Simulation summary

Ga-Sn compound Ga5Sn2 in C2/m; PET-OMAD-S (machine-learned potential); ΔHf 0.05 eV per atom
TlC4O2F2 in P-1; r2SCAN; theoretical Eg 3.17 eV
Au-Zn compound Au5Zn in P-62m, -1.5% uniaxial strain parallel to [0001]; PET-OMat-S (machine-learned potential); ΔE vs. the undeformed cell 1.122 meV per atom; applied uniaxial stress (σ > 0 for tension) -1.364 GPa
Co-Pd-Cu compound Co2Pd2Cu3 in Imm2; PBEsol; density of states N(E) averaged over approximately EF ± 0.2 eV 1.038 states/eV per atom; spin polarization near EF -70.21 %; highest spin moment of any atom 1.833 Bohr magnetons
SnHfBr6 in C2/m; TASK (remark: doubtful); reciprocal of the direction-averaged inverse hole effective mass 0.487 m0
MnNiV2O7 (manganese nickel vanadium oxide) in C2; PBEsol (remark: not the ground state); theoretical Eg 0.00 eV
UAu2B2C in I4/mmm; LDA; density of states N(E) averaged over approximately EF ± 0.4 eV 1.161 states/eV per atom; highest spin moment of any atom 1.892 Bohr magnetons
stannic sulfide in R-3m, at a pressure of 4 GPa; rev-vdW-DF2; reciprocal of the direction-averaged inverse hole effective mass 0.620 m0
Na2SnBrI3 in I4mm; PET-OMat-S (machine-learned potential); ΔHf -0.99 eV per atom
Sb2AgTe4 in P3m1; r2SCAN+rVV10; atomic volume 31.5 Å³ per atom
La-Hg-Ga-Al compound LaHgGa2Al4 in P4/mmm; TM; density of states N(E) averaged over approximately EF ± 0.2 eV 0.338 states/eV per atom
ZnGa2GeO6 in R3; PBEsol; lowest zone-centre optic mode frequency (negative when imaginary) 123.0 cm^-1; mean high-frequency relative permittivity 4.431; orientationally averaged refractive index in the long-wavelength limit 2.105; linear birefringence (e-ray index minus o-ray index) -0.029
Ca2IrGaO6 in C2/m; PBEsol; highest spin moment of any atom 0.867 Bohr magnetons
NaLuTe2 in P63/mmc; CAM-B3LYP+SOC (remark: without LO-TO splitting); ω_max(Γ) 173 cm^-1
Mg3STe2 in Imm2; r2SCAN0; theoretical Eg^dir 3.970 eV
Hg3SnPb2As3Sb3 in Cm; PET-MAD-S 1.6 (machine-learned potential); bulk modulus B 42 GPa
Pb6CdS7 (lead cadmium sulfide) in I4/mmm, (001)-plane biaxial strain: +1%; PET-OMAD-S (machine-learned potential); atomic volume 25.5 Å³ per atom
Cd2WNbN4 in P-6m2; PBEsol; density of states N(E) averaged over approximately EF ± 0.2 eV 0.349 states/eV per atom
TaAs in Pnma; PET-OMAD-S (machine-learned potential); atomic volume 17.4 Å³ per atom
TiW2NiSi4 (titanium tungsten nickel silicide) in Pm; PBEsol; density of states N(E) averaged over approximately EF ± 0.2 eV 0.671 states/eV per atom
antiperovskite FeCo3N; LDA; density of states N(E) averaged over approximately EF ± 0.2 eV 0.864 states/eV per atom; spin polarization near EF -63.33 %; highest spin moment of any atom 2.922 Bohr magnetons; magneto-crystalline anisotropy energy per atom (positive values indicate an easy axis) 0.000 meV per atom; MAE per unit volume (positive for easy-axis anisotropy) 0.000 MJ/m³; μ_orb of the most magnetic element 0.108 Bohr magnetons
Li6PO5I in F-43m; HSE06; atomic volume 11.4 Å³ per atom
TaW3Se6Te2 in P-6m2; r2SCAN (remark: doubtful: the average over energy may be far from the value at the Fermi level itself, and can even change the other way); density of states N(E) averaged over approximately EF ± 0.4 eV 0.257 states/eV per atom
TlPbSbBr6 in P312; SCAN+rVV10; reciprocal of the direction-averaged inverse hole effective mass 0.594 m0
beta-silver gallate; PET-OMat-S (machine-learned potential); atomic volume 14.2 Å³ per atom [observed: volume 13.59 Å³/atom (293 K, diffraction)]
ordered GeS0.5Se0.5 in P4/mmm; PET-OMAD-S (machine-learned potential); bulk modulus B 65 GPa
MgLa2NbO6 in R-3; r2SCAN; atomic volume 12.7 Å³ per atom
RaIrNiSe6 (radium iridium nickel selenide) in P-6m2; SCAN (remark: doubtful: the cell's symmetry or starting geometry may have kept it from a lower structure); density of states N(E) averaged over approximately EF ± 0.2 eV 0.430 states/eV per atom
LaAgO3 (lanthanum silver oxide) in Ama2; PBEsol (remark: without LO-TO splitting); ω_max(Γ) 615 cm^-1
ordered AlP0.25Sb0.75 in R3m; HSE06; theoretical Eg 0.94 eV
LaO2 (lanthanum oxide) in Fm-3m; PBEsol (remark: doubtful: a missing or small moment may come from starting with too little spin, or none); density of states N(E) averaged over approximately EF ± 0.2 eV 1.787 states/eV per atom; average vF 1.739 10⁵ m/s; ΔE relative to C2/m 300.9 meV per atom
UPdAs2 in P4/nmm; PBEsol; atomic volume 18.1 Å³ per atom